{"formula": "scandium magnesium nitride ScMg₇N₂", "sg": "P3̄m1, no. 164", "xc": "DFT (r2SCAN)", "V/N [Å³/atom]": 18.1}
{"formula": "Ca2LaTaO6", "sg": "P-1", "xc": "DFT (r2SCAN)", "V/N [Å³/atom]": 13.7}
{"formula": "TaW₂GeSi₅", "sg": "C2, no. 5", "xc": "DFT (r2SCAN)", "V/N [Å³/atom]": 13.9}
{"formula": "alabandite (MnS)", "xc": "DFT (r2SCAN)", "V/N [Å³/atom]": 17.2, "measured": "volume = 17.82 Å³/atom (diffraction)"}
{"formula": "Pt-Zn compound PtZn₄", "sg": "Cmcm, no. 63", "xc": "DFT (r2SCAN)", "V/N [Å³/atom]": 14.0}
{"formula": "CuAsTeSe", "sg": "P21/m", "xc": "r2SCAN+rVV10", "V/N [Å³/atom]": 24.9}
{"formula": "calcium ruthenium hydride CaRu₂H₆", "sg": "Pnma, no. 62", "xc": "hybrid DFT (HSE06)", "V/N [Å³/atom]": 8.1}
{"formula": "cobalt aluminum silicide CoAlSi", "sg": "Pnma, no. 62", "xc": "DFT (r2SCAN)", "V/N [Å³/atom]": 12.0}